MgV2O6 [C2/m] | mBEEF (remark: doubtful: this method may have relaxed the cell to another structure than the given one) | average volume per atom: 13.4 A^3/atom [experimental value: volume = 11.28 Å³/atom (diffraction)]
ZrTiMoPd(1 1 0) [F-43m], 9.1 Å slab | r2SCAN | nearest-neighbor distance averaged over all atoms: 2.674 Å | distance between the top and bottom atomic planes of the slab: 6.944 Å | minimum atomic pair distance r_min: 2.626 Å
RbLiWO4 [I-4], (100) surface, 8.6 Å film | HSE06 | computed minimum direct band gap: 5.783 eV
Hg3SeTe2 [Imm2], (010) surface, 13.6 Å film | PBEsol | E_vac − E_VBM: 4.88 eV
CaPt2GaSi [P4/nmm], (100) surface, 4.1 Å film | r2SCAN | nearest-neighbor distance averaged over all atoms: 2.486 Å | distance between the top and bottom atomic planes of the slab: 2.404 Å | minimum atomic pair distance r_min: 2.333 Å
BaCaSn2O6 [Pmn21], neutral O vacancy (site 2 of 4), 40-atom cell | HSE06 | computed largest gap near E_F: 1.678 eV | computed HOMO-LUMO gap: 1.678 eV
LaCoBC [P4/nmm] | PBEsol | unit cell dimension a: 3.716 Å | cell parameter along the c axis: 7.664 Å | ρ_calc: 6.925 g/cm³ | nearest-neighbor distance averaged over all atoms: 1.948 Å | minimum atomic pair distance r_min: 1.521 Å
SrAg3Ga2 [P6/mmm] | PBEsol | mean density of states in a window of roughly ±0.4 eV centred on E_F: 0.450 states/eV per atom
BaAlSnH, film with its surfaces parallel to the (11-20) planes, roughly 11 angstroms thick, using the ordered phase's crystallographic axes, outermost hydrogen atoms replaced by chlorine | PBEsol | E_vac − E_VBM: 4.15 eV
InAlGaN3 [Pmn21] | PET-MAD-S 1.6+D3(BJ) (machine-learned potential) | v_L (polycrystal): 7.274 km s⁻¹ | v_t (polycrystal): 4.039 km s⁻¹ | Debye temperature (elastic): 582.1 K
MoAl [P4/nmm], (100) surface, 6.4 Å film | WC | mean density of states in a window of roughly ±0.2 eV centred on E_F: 0.889 states/eV per atom
CaMgGe(1 0 0) [Pnma], 7.4 Å slab | HSE03+SOC | E_vac − E_CBM: 1.98 eV
La2Se3 [R-3c], phosphorus at the selenium position, dopant: P, 8.33% | WC (remark: doubtful) | computed largest gap near E_F: 1.450 eV [experimental value: undoped La2Se3 (I-43d): band gap = 2.3 eV]
RbK4CuO2Se [P4/mmm], Ba substituting for Rb, 1 in 4 | HSE06 | largest local magnetic moment (spin contribution): 0.078 μB
TaNb2Mo13 [P4/mmm] | HSE06 | formation enthalpy: -0.09 eV atom⁻¹
Mo2CrRuN4(11-20) [P3m1], 4.2 Å slab | LDA | WF: 4.38 eV
Ag3CuAl3 [I4mm] | r2SCAN | unit cell dimension a: 2.976 Å | cell parameter along the c axis: 24.43 Å | ρ_calc: 7.185 g/cm³ | nearest-neighbor distance averaged over all atoms: 2.692 Å | minimum atomic pair distance r_min: 2.489 Å
Lu4Te3S2O2 [C2] | r2SCAN (remark: doubtful: the k-mesh, or the interpolation on it, may be too coarse) | median of the energy distribution of optical transitions: 4.329 eV
Sc4GaN5 [Immm], (010) surface, 4.5 Å film | r2SCAN | nearest-neighbor distance averaged over all atoms: 2.131 Å | distance between the top and bottom atomic planes of the slab: 2.686 Å | minimum atomic pair distance r_min: 2.086 Å
YNiGe [Pnma] | r2SCAN+rVV10 | mean density of states in a window of roughly ±0.4 eV centred on E_F: 0.533 states/eV per atom
Sc3InGaN5 [Imm2], (010) surface, 6.8 Å film | r2SCAN+rVV10 | E_vac − E_VBM: 4.19 eV
SbSeO [C2], 2D sheet, 2-layer | r2SCAN+D3(BJ) | E_vac − E_CBM: 3.61 eV
CrAlF6 [P-31c], mercury at the aluminum position, on 1 of 6 sublattice sites | GAM | total magnetic moment per cell: 17 μB | largest local magnetic moment (spin contribution): 2.807 μB
Ba4Ag3Ga [Pmm2], neutral Ba vacancy (next to 6 Ag and 1 Ga), 32-atom cell | r2SCAN | mean density of states in a window of roughly ±0.4 eV centred on E_F: 0.753 states/eV per atom
AgSn(1 0 0) [I4/m], 15.9 Å slab | HSE06 | mean density of states in a window of roughly ±0.2 eV centred on E_F: 0.354 states/eV per atom
KFeFCl2 [P4/mmm], cesium at the potassium position, on 1 of 6 sublattice sites | HSE06 (remark: doubtful) | computed largest gap near E_F: 4.044 eV
MgCd3S3Se [Cm] | HSE06 | formation enthalpy: -0.96 eV atom⁻¹
CoPt4 [I4/mmm], nickel at the cobalt position, on 1 of 5 sublattice sites | SOGGA | mean density of states in a window of roughly ±0.4 eV centred on E_F: 1.310 states/eV per atom | spin polarization near the Fermi level: -17.35 % | total magnetic moment per cell: 13.44 μB | largest local magnetic moment (spin contribution): 1.998 μB
Au2CuSn3 [P312] | r2SCAN+SOC | mean density of states in a window of roughly ±0.4 eV centred on E_F: 0.361 states/eV per atom
V4CuNi3 [Fmm2] | PBEsol | formation enthalpy: -0.10 eV atom⁻¹
Pd3Ni [I4/mmm] | PET-OMat-S (machine-learned potential) | second-order elastic constant C44: 78.09 GPa | polycrystalline Poisson's ratio ν (Hill average): 0.363 | v_L (polycrystal): 4.486 km s⁻¹ | v_t (polycrystal): 2.078 km s⁻¹ | Debye temperature (elastic): 287.2 K
Cu2GaAl3 [P-4m2], gold at the copper position, on 1 of 8 sublattice sites | r2SCAN | unit cell dimension a: 4.075 Å | cell parameter along the c axis: 5.774 Å | ⟨d_NN⟩ (dopant site, 8-fold coordination): 2.590 Å | volume change per atom: 2.100 %